DFT results

RhGe (space group Pnma) was studied in PBEsol, where its a equals 5.661 Å, its b equals 3.254 Å and its unit-cell edge length c equals 6.438 Å. As measured, it has a = 5.704, b = 3.215, c = 6.504 Å (orthorhombic MnP-type, Pnma setting, single crystal X-ray diffraction, on the paper's own axes).

α-BiFeO₃ was studied in PBE+D3, where its a equals 5.585 Å and its unit-cell edge length c equals 13.791 Å. As measured, it has a = 5.571, c = 13.858 Å (rhombohedrally distorted perovskite, single crystal, hexagonal setting, single-crystal diffraction).

rhombohedral PrAlO₃ was studied in HSEsol, where its a equals 5.308 Å and its unit-cell edge length c equals 12.870 Å. When it is measured, a = 5.35, c = 13.047 Å (diffraction).

Within optB86b-vdW, orthorhombic Rh2 S3 (space group No. 60) is found to have an a of 8.499 Å, a b of 6.011 Å and a unit-cell edge length c of 6.156 Å. Experiment gives it a = 8.462, b = 5.985, c = 6.138 Å (diffraction, on the paper's own axes).

kagome Fe3Sn2 (space group R-3m) was studied in revPBE+D3, where its a equals 5.255 Å and its unit-cell edge length c equals 19.349 Å. Measurements on Fe3Sn2 (R-3m) find a = 5.34, c = 19.8 Å.

Within LDA, cubic Ce1 Rh3 (space group No. 221) is found to have an a of 3.969 Å. In the lab, it shows a = 4.023 Å (Cu3Au type).

CaFe2O4-type SrIn₂O₄ was studied in vdW-DF-cx, where its a equals 9.823 Å, its b equals 3.283 Å and its unit-cell edge length c equals 11.521 Å. Measurements on it find a = 9.809, b = 3.265, c = 11.449 Å (diffraction, on the paper's own axes).

Within vdW-DF3-opt2, trigonal Ca1 H2 O2 (space group No. 164) is found to have an a of 3.572 Å and a unit-cell edge length c of 4.795 Å. In experiments on Ca1 H2 O2 (P-3m1), a = 3.596, c = 4.928 Å (diffraction).

Within HSE06+D3, huntite-type GdFe₃(BO₃)₄ is found to have an a of 9.523 Å and a unit-cell edge length c of 7.544 Å. Experimentally, GdFe3(BO3)4 (R32) has a = 9.52, c = 7.544 Å (trigonal huntite type, single crystal, 293 K, hexagonal setting, single-crystal X-ray diffraction).

MgTe2O5 (space group Pbcn) was studied in HSEsol, where its a equals 7.235 Å, its b equals 10.613 Å and its unit-cell edge length c equals 5.894 Å. Experimentally, it has a = 7.239, b = 10.658, c = 5.988 Å (295 K, diffraction, on the paper's own axes).

Within revPBE+D3, orthorhombic Cd1 Cs2 Ge3 Se8 (space group No. 19) is found to have an a of 7.699 Å, a b of 12.380 Å and a unit-cell edge length c of 17.797 Å. Experiment gives it a = 7.705, b = 12.682, c = 17.821 Å (293 K, diffraction, on the paper's own axes).

delafossite LaCuO₂ was studied in PBE+D3, where its a equals 3.834 Å and its unit-cell edge length c equals 16.959 Å. As measured, LaCuO2 (R-3m) has a = 3.833, c = 17.092 Å (delafossite).

hexagonal Bi1 Cl1 Te1 (space group No. 186) was studied in RPBE, where its a equals 4.366 Å and its unit-cell edge length c equals 15.870 Å. Measurements on Bi1 Cl1 Te1 (P63mc) find a = 4.245, c = 12.399 Å (hexagonal layered low-pressure phase, single crystal, single-crystal XRD).

YRh2 (space group Fd-3m) was studied in MS2, where its a equals 7.476 Å. In experiments on YRh2 (Fd-3m), a = 7.488 Å (C15 Cu2Mg type).

hexagonal B2 Co3 Lu1 (space group No. 191) was studied in PBE, where its a equals 4.949 Å and its unit-cell edge length c equals 3.010 Å. In experiments on it, a = 4.959, c = 3.035 Å (diffraction).

orthorhombic Sb₂S₃ was studied in HSE06, where its a equals 12.036 Å, its b equals 3.824 Å and its unit-cell edge length c equals 11.361 Å. When it is measured, a = 11.292, b = 3.828, c = 11.205 Å (128 K, diffraction, on the paper's own axes).